Simulation summary

We ran MACE-MPA-0 (machine-learned potential) on hexagonal ZrZnSi (P-62m) (remark: without LO-TO splitting) and found that its highest Γ-point phonon frequency is 311 cm^-1.
When monoclinic TiNb2MoC2 (Cm) is calculated with MACE-MPA-0 (machine-learned potential) (remark: without LO-TO splitting), the highest Γ-point phonon frequency is 588 cm^-1.
When orthorhombic MgAl2O4 (Imma) is calculated with r2SCAN+D4, the calculated minimum direct band gap is 5.723 eV.
We ran LAK on orthorhombic LiPdCu (Imma) and found that its atomic volume is 16 Å3/atom.
When tetragonal Zr5SiN8 (I-4) is calculated with DFT (PBEsol) (remark: doubtful: it includes the strain energy of another functional's geometry), the E_f is -1.5 eV per atom.
We ran PET-OMat-S (machine-learned potential) on Al6N3AsP2 (P31m) and found that its elastic stiffness coefficient c44 is 50.79 GPa.
We ran DFT (PBE) on LiIn7 (P-6m2) (remark: doubtful: it includes the strain energy of another functional's geometry) and found that its E_f is 0.0 eV per atom.
When willemite-II Si3N4 (I-43d) (+1.2% uniaxial strain along [111]) is calculated with MACE-MPA-0 (machine-learned potential), the energy difference ΔE with respect to the unstrained lattice is 2.154 meV atom⁻¹ and the uniaxial stress (tension positive) is 5.866 GPa.
We ran PET-OMat-S (machine-learned potential) on trigonal GeSi7C8 (P3m1) and found that its min. optical phonon freq. at Γ (imag. as negative) is 95.46 cm^-1.
When trigonal Mg2Cd4S3Se3 (P3m1) (at p = 6 GPa) is calculated with r2SCAN meta-GGA, the electron band mass is 0.19 m₀.
We ran DFT (PBEsol) on trigonal In3GaN4 (P3m1) (biaxial ε∥ = +1.2%, (10-10) plane) and found that its energy difference ΔE with respect to the unstrained lattice is 3.070 meV atom⁻¹ and its mean biaxial stress (tension positive) is 2.949 GPa.
We ran PET-MAD-S 1.6 (machine-learned potential) on tetragonal K2AgF4 (I4/mmm) (biaxial ε∥ = -1.5%, (110) plane) and found that its energy difference ΔE with respect to the unstrained lattice is 1.348 meV atom⁻¹ and its mean biaxial stress (tension positive) is -0.853 GPa.
When hexagonal WMo3Se8 (P-6m2) (biaxial ε∥ = +0.5%, (0001) plane) is calculated with GFN1-xTB (tight binding) (remark: doubtful: it relaxed to a cell whose proportions differ from the given one's by over 8%), the energy difference ΔE with respect to the unstrained lattice is 0.497 meV atom⁻¹ and the mean biaxial stress (tension positive) is 0.800 GPa.
We ran r2SCAN meta-GGA on TaWN2 (Pmm2) (+1% biaxial strain in the (010) plane) (remark: without LO-TO splitting) and found that its highest Γ-point phonon frequency is 587 cm^-1.
We ran DFT (PBE) on ScGaAl2N4 (Cm) (+2.4% biaxial strain in the (010) plane, other dimensions held) and found that its εs is 11.
We ran MACE-MPA-0 (machine-learned potential) on trigonal BaSi2 (P-3m1) (+1.5% shear strain between [11-20] and [0001]) and found that its energy difference ΔE with respect to the unstrained lattice is 0.795 meV atom⁻¹ and its shear stress component is 0.661 GPa.
When hexagonal BaCoO3 (biaxial ε∥ = +2%, (0001) plane) is calculated with DFT (PBEsol), the atomic volume is 13 Å3/atom. Experimentally, unstrained BaCoO3 (P-6m2) has a volume of 13.11 Å³/atom (diffraction).
We ran WC on orthorhombic Pd3Au3Sn2 (Amm2) (same cell size and shape as Co3Au3Sn2) and found that its density of electronic states g(E) within roughly 0.2 eV on either side of the Fermi level is 0.371 states/eV per atom.
We ran DFT (PBE) on cubic YCl3 (Pm-3m) and found that its atomic volume is 37 Å3/atom. In experiments on YCl3 (C2/m), the volume is 31.05 Å³/atom (diffraction).
When a nanosheet of VOBr (in-plane εxx = εyy = +0.75%) is calculated with DFT-LDA, the density of electronic states g(E) within roughly 0.2 eV on either side of the Fermi level is 0.827 states/eV per atom, the spin polarisation in the vicinity of the Fermi level is 93.57 %, the highest spin moment of any atom is 1.845 Bohr magnetons and the average in-plane stress (tensile positive) is 1.242 N/m.
When Zn8S5Se3 (P3m1) (-2% uniaxial strain along [1-100]) is calculated with DFT (PBEsol), the atomic volume is 20 Å3/atom.
We ran PBE+D3(BJ) on trigonal Mo2S3Se (P-3m1) (biaxial ε∥ = +3%, (0001) plane) and found that its directional harmonic mean hole mass ⟨1/mh*⟩⁻¹ is 0.673 m₀, its energy difference ΔE with respect to the unstrained lattice is 24.37 meV atom⁻¹ and its mean biaxial stress (tension positive) is 7.154 GPa.
We ran revPBE on rock-salt TiN (Fm-3m) (biaxial ε∥ = +3.6%, (001) plane) and found that its density of electronic states g(E) within roughly 0.2 eV on either side of the Fermi level is 0.464 states/eV per atom and its mean carrier speed at the Fermi energy is 6.552 10⁵ m/s.
We ran WC on a nanosheet of SnCdSe2 (+1.5% uniaxial strain along the shortest lattice vector) and found that its electron band mass is 0.32 m₀.
We ran PBE+D3(BJ) on tetragonal Bi2O2Se (I4/mmm) and found that its min. optical phonon freq. at Γ (imag. as negative) is 51.07 cm^-1.
We ran SevenNet-0 (machine-learned potential) on orthorhombic HfNbTi2O8 (Pmmm) (remark: without LO-TO splitting) and found that its highest Γ-point phonon frequency is 687 cm^-1.
When sphalerite ZnSe (biaxial ε∥ = +1.2%, (001) plane) is calculated with DFT (PBEsol), the crystallographic density Dx is 5.300 g cm⁻³, the mean NN distance is 2.449 Å, the shortest Se–X distance (X in the first shell) is 2.449 Å, the longest center-to-vertex distance in the Se coordination polyhedron is 2.449 Å and the εzz (z normal to the (001) plane) is -1.447 %. As measured, unstrained ZnSe (cubic, F-43m) has a density of 5.262 g/cm³ (single crystal, 298 K).
We ran PBE+D3(BJ) on W2Mo2SeTe7 (Pm) and found that its E_f is -0.2 eV per atom.
We ran DFT-LDA on orthorhombic Mg2SiO4 (Pbam) (at p = 7.5 GPa) (remark: doubtful: it includes the strain energy of another functional's geometry) and found that its ΔH relative to Pnma is 6.310 meV atom⁻¹.
When 2H-WTe2 is calculated with rev-vdW-DF2, the GH is 33.22 GPa, the E_VRH is 78.24 GPa, the elastic stiffness coefficient c11 is 133.9 GPa, the elastic stiffness coefficient c12 is 25.87 GPa and the elastic stiffness coefficient c13 is 11.72 GPa. As measured, WTe2 (Pmn21) has a Young's modulus of 149.1 GPa (monolayer).
When hexagonal Zr3Se (P6_322) is calculated with AM05 (remark: doubtful: it includes the strain energy of another functional's geometry), the E_f is -0.4 eV per atom.
We ran r2SCAN meta-GGA on AlB5P6 (Amm2) (at 4 GPa) and found that its density of electronic states g(E) within roughly 0.4 eV on either side of the Fermi level is 0.082 states/eV per atom.